Simulation summary

We ran r2SCAN meta-GGA on SrBeF₄ in Pna2₁, no. 33 (remark: without LO-TO splitting) and found that its ω_max(Γ) is 947 cm^-1.
We ran r2SCAN meta-GGA on La2O2(CN2) in Cmce (remark: without LO-TO splitting) and found that its ω_max(Γ) is 2015 cm^-1.
When Na₃MoO₄Cl in P4̄3m, no. 215 is calculated with r2SCAN meta-GGA (remark: without LO-TO splitting), the ω_max(Γ) is 912 cm^-1.
We ran r2SCAN meta-GGA on K₂PdAs₂ in Cmcm, no. 63 (remark: without LO-TO splitting) and found that its ω_max(Γ) is 287 cm^-1.
We ran r2SCAN meta-GGA on BaSi₂B₂O₈ in Pnma, no. 62 (remark: without LO-TO splitting) and found that its ω_max(Γ) is 1164 cm^-1.
We ran r2SCAN+rVV10 on AuPO4 in Ibam (remark: without LO-TO splitting) and found that its ω_max(Γ) is 1074 cm^-1.
When SrBiO₂I in Cmcm, no. 63 is calculated with HSE06 hybrid DFT (remark: without LO-TO splitting), the ω_max(Γ) is 549 cm^-1.
When BiNbO₄ in Pnna, no. 52 is calculated with HSE06 hybrid DFT (remark: without LO-TO splitting), the ω_max(Γ) is 907 cm^-1. When it is measured, the highest zone-centre phonon is 894 cm⁻¹ (powder, Raman scattering at room temperature).
When PtPS in P2₁/c, no. 14 is calculated with r2SCAN meta-GGA (remark: without LO-TO splitting), the ω_max(Γ) is 506 cm^-1.